Calculated properties

Compound & Space group & System & Method & Remark & Result & observed \\
\hline
chalcopyrite MgSiP$_{2}$ & - & Sb-for-P substitution (Sb$_{P}$), on 1 of 32 sublattice sites & HSE06 & - & computed largest energy gap near the Fermi level 1.849 eV; computed energy separation between the highest filled and lowest empty states 1.849 eV & undoped MgSiP2 (chalcopyrite, I-42d): band gap = 2.03 eV (298 K, pseudodirect, E perpendicular to c, photoconductivity) \\
SeS & P2$_{1}$2$_{1}$2$_{1}$, orthorhombic & Cl-for-S substitution (Cl$_{S}$) (site 2 of 2), on 1 of 16 sublattice sites & DD-r2SCANH & - & computed largest energy gap near the Fermi level 1.712 eV; computed energy separation between the highest filled and lowest empty states 1.712 eV; net spin magnetic moment per cell 1 μ_B; largest local magnetic moment (spin contribution) 0.356 μ_B & - \\
KC & I4$_{1}$/acd, tetragonal & P-for-C substitution (P$_{C}$), on 1 of 16 sublattice sites & N12 & - & computed largest energy gap near the Fermi level 2.274 eV; computed energy separation between the highest filled and lowest empty states 0.253 eV & - \\
TaBiBa$_{2}$O$_{6}$ & R-3, rhombohedral & Zr-for-Ba substitution (Zr$_{Ba}$), on 1 of 6 sublattice sites & r2SCANh & - & computed largest energy gap near the Fermi level 2.082 eV; computed energy separation between the highest filled and lowest empty states 1.600 eV & TaBiBa2O6 (R-3): band gap = 3.2 eV (film, 40 nm, optical absorption) \\
Y3Sc4N7 & Immm & neutral Y vacancy (site 2 of 2), 28-atom cell & DD-r2SCANH & doubtful: the moment doesn't fit the electron count, so bands are partly filled on this k-mesh & computed largest energy gap near the Fermi level 0.574 eV; computed energy separation between the highest filled and lowest empty states 0.000 eV; net spin magnetic moment per cell 2.25 μ_B; largest local magnetic moment (spin contribution) 0.564 μ_B & - \\
BeSe & P4/nmm, tetragonal & Sb-for-Se substitution (Sb$_{Se}$), on 1 of 16 sublattice sites & r2SCAN50 & doubtful: a hybrid seldom loses a moment, so this one has probably kept a false state from its start & computed largest energy gap near the Fermi level 3.642 eV; computed energy separation between the highest filled and lowest empty states 0.000 eV; net spin magnetic moment per cell 0.000 μ_B; largest local magnetic moment (spin contribution) 0.000 μ_B & undoped BeSe (F-43m): band gap = 4.2 eV \\
scheelite-type MoSrO$_{4}$ & - & Hf-for-Sr substitution (Hf$_{Sr}$), on 1 of 4 sublattice sites & LDA & - & computed largest energy gap near the Fermi level 2.985 eV; computed energy separation between the highest filled and lowest empty states 0.000 eV & - \\
SiO$_{2}$ & I-42d, tetragonal & - & HSE06 & - & computed largest energy gap near the Fermi level 7.739 eV; computed energy separation between the highest filled and lowest empty states 7.739 eV & SiO2 (phase not stated): band gap = 9.0 eV (300 K) \\
ZrS$_{2}$ & C2/m, monoclinic & Se-for-S substitution (Se$_{S}$) (site 2 of 3), Se doping level: 4.17% & HSE06 & - & computed largest energy gap near the Fermi level 1.761 eV; computed energy separation between the highest filled and lowest empty states 1.761 eV & ZrS2 (P-3m1): band gap = 1.68 eV (n-type) \\
MnNaCs$_{2}$H$_{6}$ & P-3m1, trigonal & neutral Na-site vacancy (V$_{Na}$), supercell size: 60 atoms & HISS & doubtful & computed largest energy gap near the Fermi level 2.431 eV & - \\
Cu$_{2}$B$_{2}$S$_{3}$Se & C2, monoclinic & Te-for-S substitution (Te$_{S}$) (site 2 of 2), on 1 of 12 sublattice sites & rVV10 & - & computed largest energy gap near the Fermi level 1.482 eV; computed energy separation between the highest filled and lowest empty states 1.482 eV & - \\
YLiCs$_{2}$I$_{6}$ & Fm-3m, cubic & - & HSE06+SOC & - & computed largest energy gap near the Fermi level 3.818 eV; computed energy separation between the highest filled and lowest empty states 3.818 eV & - \\
Cd$_{7}$MgS$_{4}$Se$_{4}$ & P1, triclinic & - & PBEsol & - & computed largest energy gap near the Fermi level 0.953 eV; computed energy separation between the highest filled and lowest empty states 0.953 eV & - \\
ZrHf$_{3}$S$_{7}$Se & P3m1, trigonal & - & revTPSS & - & computed largest energy gap near the Fermi level 0.552 eV; computed energy separation between the highest filled and lowest empty states 0.552 eV & - \\
In2Al2P3As & P3m1 & neutral Al vacancy (next to 1 As and 3 P), 32-atom cell & PBEsol & doubtful: the moment doesn't fit the electron count, so bands are partly filled on this k-mesh & computed largest energy gap near the Fermi level 0.946 eV; computed energy separation between the highest filled and lowest empty states 0.000 eV & - \\
ScAlN2 & P3m1 & Sn substituting for Al (site 1 of 2), 1 in 8 & B3PW91 & - & computed largest energy gap near the Fermi level 3.842 eV; computed energy separation between the highest filled and lowest empty states 0.000 eV & - \\
SnTiBa$_{2}$O$_{6}$ & Pmm2, orthorhombic & As-for-O substitution (As$_{O}$) (site 1 of 5), on 1 of 24 sublattice sites & HSE06 & - & computed largest energy gap near the Fermi level 1.214 eV; computed energy separation between the highest filled and lowest empty states 1.214 eV; net spin magnetic moment per cell 1 μ_B; largest local magnetic moment (spin contribution) 0.414 μ_B & - \\
Al$_{2}$PAs & P-4m2, tetragonal & Te-for-As substitution (Te$_{As}$), Te doping level: 12.5% & r2SCAN & - & computed largest energy gap near the Fermi level 1.598 eV; computed energy separation between the highest filled and lowest empty states 0.000 eV & - \\
SnCdCs$_{2}$Cl$_{6}$ & Fm-3m, cubic & I-for-Cl substitution (I$_{Cl}$), on 1 of 18 sublattice sites & MS-PBEl & - & computed largest energy gap near the Fermi level 1.901 eV; computed energy separation between the highest filled and lowest empty states 1.901 eV & - \\
AlGa$_{2}$CrO$_{6}$ & R3, rhombohedral & neutral Ga-site vacancy (V$_{Ga}$) (site 1 of 2), supercell size: 40 atoms & DD-PBE0 & doubtful & computed largest energy gap near the Fermi level 2.531 eV & - \\
PbCdZn6Se8 & P-42m & neutral Se vacancy (4-fold site), 32-atom cell & TPSSh & - & computed largest energy gap near the Fermi level 1.082 eV; computed energy separation between the highest filled and lowest empty states 1.082 eV & - \\
ScYN$_{2}$ & Pmm2, orthorhombic & - & GW (G0W0@r2SCAN) & - & computed largest energy gap near the Fermi level 0.719 eV; computed energy separation between the highest filled and lowest empty states 0.719 eV & - \\
hexagonal GaS & - & Te-for-S substitution (Te$_{S}$), on 1 of 16 sublattice sites & HSE06+D3(BJ) & - & computed largest energy gap near the Fermi level 2.296 eV; computed energy separation between the highest filled and lowest empty states 2.296 eV & undoped GaS (P63/mmc): band gap = 2.5 eV \\
Zn$_{3}$N$_{2}$ & Ia-3, cubic & Co-for-Zn substitution (Co$_{Zn}$), on 1 of 24 sublattice sites & HSE12 & - & computed largest energy gap near the Fermi level 1.261 eV; computed energy separation between the highest filled and lowest empty states 1.261 eV; net spin magnetic moment per cell 3 μ_B; largest local magnetic moment (spin contribution) 2.544 μ_B & Zn3N2 (cubic, Ia-3): band gap = 1.23 eV (film) \\
CdSr$_{2}$O$_{3}$ & Imm2, orthorhombic & Hg-for-Cd substitution (Hg$_{Cd}$), on 1 of 5 sublattice sites & PBEsol & - & computed largest energy gap near the Fermi level 1.342 eV; computed energy separation between the highest filled and lowest empty states 1.342 eV & - \\
Y$_{2}$CN$_{2}$O$_{2}$ & P6$_{3}$/mmc, hexagonal & Si-for-C substitution (Si$_{C}$), on 1 of 6 sublattice sites & PBEsol & - & computed largest energy gap near the Fermi level 1.992 eV; computed energy separation between the highest filled and lowest empty states 1.992 eV & - \\
Ge$_{2}$AlTaO$_{6}$ & - & Bi-for-Ge substitution (Bi$_{Ge}$) in a sheet, on 1 of 6 sublattice sites & HSE06 & - & computed largest energy gap near the Fermi level 2.605 eV; computed energy separation between the highest filled and lowest empty states 1.170 eV; net spin magnetic moment per cell 1 μ_B; largest local magnetic moment (spin contribution) 0.317 μ_B & - \\
RhNaSe$_{2}$ & R-3m, rhombohedral & neutral Rh antisite on the Se site (Rh$_{Se}$), supercell size: 28 atoms & AM05 & - & computed largest energy gap near the Fermi level 0.515 eV; computed energy separation between the highest filled and lowest empty states 0.000 eV & - \\
PtSnHfS$_{6}$ & P3m1, trigonal & neutral Pt antisite on the Sn site (Pt$_{Sn}$), supercell size: 36 atoms & N12-SX & - & computed largest energy gap near the Fermi level 1.642 eV; computed energy separation between the highest filled and lowest empty states 1.642 eV & - \\
Ni$_{2}$SiO$_{4}$ & Fd-3m, cubic & Na-for-Ni substitution (Na$_{Ni}$), on 1 of 16 sublattice sites & HSE06 & - & computed largest energy gap near the Fermi level 4.131 eV; computed energy separation between the highest filled and lowest empty states 0.000 eV; net spin magnetic moment per cell 29 μ_B; largest local magnetic moment (spin contribution) 1.700 μ_B & - \\
Ga$_{6}$P$_{3}$As$_{2}$Sb & Pm, monoclinic & neutral Ga-site vacancy (V$_{Ga}$) (site 1 of 6), supercell size: 24 atoms & HSE06 & doubtful & computed largest energy gap near the Fermi level 0.695 eV; net spin magnetic moment per cell 0.250 μ_B; largest local magnetic moment (spin contribution) 0.155 μ_B & - \\
alpha-PbO$_{2}$ & Pbcn, orthorhombic & Ni-for-Pb substitution (Ni$_{Pb}$), on 1 of 8 sublattice sites & HSE06 & - & computed largest energy gap near the Fermi level 0.745 eV; computed energy separation between the highest filled and lowest empty states 0.745 eV & undoped PbO2 (β, P42/mnm): optical gap = 1.7 eV \\